r2SCAN meta-GGA run on rock-salt ZrC in Fm-3m finished: near-Fermi-level density of states (DOS, window half-width ≈ 0.2 eV) = 0.134 states/eV per atom, orientationally averaged unscreened plasma frequency = 3.223 eV, ρ_0λ averaged over transport directions = 32.28 10⁻¹⁶ Ω m²
DFT (PBE) run on ruthenium niobium oxide (RuNbO4) in Cmmm, #65, -0.8% uniaxial deformation along [100] finished: total magnetic moment per atom = 0.16 μ_B/atom
vdW-DF-cx run on anti-Th3P4-type La4Bi3 (remark: doubtful: it includes the strain energy of another functional's geometry) finished: formation energy from the elements = -0.93 eV atom⁻¹
LDA (VWN) run on TiVI6 in P-31m, +0.5% uniaxial strain along [0001] finished: total magnetic moment per atom = 0.32 μ_B/atom
PET-OMAD-S (machine-learned potential) run on Cs2CuSbBr6 in P4/mmm, #123 finished: mean atomic volume = 32.3 Å³ per atom
DFT (PBEsol) run on Ga4SbAs3 in P3m1, #156 finished: density ρ = 5.378 g/cm^3, mean distance to the closest neighbouring atom = 2.478 Å, cell parameter a = 4.073 Å, unit-cell edge length c = 13.44 Å, Sb-site bond length averaged over the 4 nearest neighbours = 2.585 Å
DFT (PBE) run on ε-Cu3Sn in Pmmn, #59, external pressure of 3 GPa finished: cell parameter a = 4.304 Å, unit-cell parameter b = 5.474 Å, unit-cell edge length c = 4.843 Å, density ρ = 9.004 g/cm^3, mean distance to the closest neighbouring atom = 2.624 Å, shortest Sn nearest-neighbor distance = 2.718 Å; vs experiment: Cu3Sn (Pmmn): a = 4.32, b = 5.49, c = 4.74 Å (diffraction, on the paper's own axes); Cu3Sn (orthorhombic Cu3Ti type, Pmmn) at ambient pressure: density = 8.9 g/cm³
SevenNet-l3i5 (machine-learned potential) run on Ni3Au intermetallic in R-3m, #166 finished: lowest zone-centre optic mode frequency (negative when imaginary) = 63.71 cm^-1
PET-OMat-S (machine-learned potential) run on CsSnF3 in Pm-3m finished: mean atomic volume = 22.2 Å³ per atom; vs experiment: CsSnF3 (P21/c): volume = 22.72 Å³/atom (296 K, diffraction)
SevenNet-l3i5 (machine-learned potential) run on tantalum molybdenum carbide (TaMoC2) in P-3m1, #164 finished: Hill-averaged shear modulus G_H = 122.7 GPa, Young's modulus E in the Hill approximation = 318.5 GPa, C11 = 383.4 GPa, C12 = 162.0 GPa, C13 = 186.9 GPa, C33 = 571.8 GPa
AM05 run on MgZnO2 in Pmn21, +1.6% biaxial strain in the (001) plane finished: mean atomic volume = 12.1 Å³ per atom
DFT-LDA run on W3MoS2Te6 in Pm, #6, uniaxial strain ∥ [100]: -3.6%, transverse dimensions constant finished: near-Fermi-level density of states (DOS, window half-width ≈ 0.4 eV) = 0.279 states/eV per atom
DFT (PBEsol) run on HfSiC2 in P63mc, #186 finished: directional harmonic mean hole mass ⟨1/m_h*⟩⁻¹ = 1.235 mₑ
DFT (PBE) run on ruthenium arsenide (RuAs4) in P21/c, #14, +2% (100) biaxial strain finished: maximum distance from As to its first-shell neighbors = 2.626 Å, strain along the (100) plane normal = -1.708 %
DFT (PBEsol) run on Cd2SSe in P3m1, #156 (remark: without LO-TO splitting) finished: maximum zone-center phonon frequency (no LO-TO splitting) = 262 cm^-1
PW91 run on rhombohedral bismuth, external pressure of 4.5 GPa (remark: doubtful) finished: (ρλ)_c = 103.7 10⁻¹⁶ Ω m²